Calculated properties

Experiment gives CdS (F-43m) a volume of 24.81 Å³/atom (diffraction). According to DFT-PBE, hawleyite (cadmium(II) sulfide) has an atomic volume of 26.1 Å^3/atom.
At the DFT-PBE level, RbAsF$_{6}$ (rubidium hexafluoroarsenate(V)) in R$\bar{3}$ shows an atomic volume of 16.7 Å^3/atom.
According to DFT (LDA), SnTi$_{3}$Si$_{4}$S$_{16}$ in I$\bar{4}$m2 has an atomic volume of 20.8 Å^3/atom.
Experimentally, Si (Fd-3m) has a volume of 20.02 Å³/atom (diffraction). According to DFT-PBE, hexagonal diamond Si in P63/mmc has an atomic volume of 20.4 Å^3/atom.
At the SevenNet-0 (machine-learned potential) level, SnGe$_{3}$ in R3m shows an atomic volume of 26.9 Å^3/atom.
At the PET-OMAD-S (machine-learned potential) level, AuAl in P21/m shows an atomic volume of 17.0 Å^3/atom.
At the DFT-PBEsol level, Ca$_{6}$As$_{3}$Br$_{2}$Cl in P31m shows an atomic volume of 30.2 Å^3/atom.
Experimentally, CaSO4 (Cmcm) has a volume of 12.73 Å³/atom (diffraction). At the DFT-PBEsol level, CaSO$_{4}$ (calcium sulphate) in F$\bar{4}$3m shows an atomic volume of 25.3 Å^3/atom.
According to PET-OMAD-S (machine-learned potential), AlInSc$_{4}$BN$_{7}$ in Cm has an atomic volume of 10.8 Å^3/atom.
At the DFT-PBEsol level, Cr$_{8}$CN$_{3}$ in C222 shows an atomic volume of 9.4 Å^3/atom.
According to DFT (LDA), CdMgS$_{2}$ in Cm has an atomic volume of 23.5 Å^3/atom.
Measurements on Ge2N2O (Cmc21) find a volume of 13.68 Å³/atom (diffraction). At the MACE-MPA-0+D3(BJ) (machine-learned potential) level, Ge$_{2}$N$_{2}$O in Cmc2$_{1}$ shows an atomic volume of 13.8 Å^3/atom.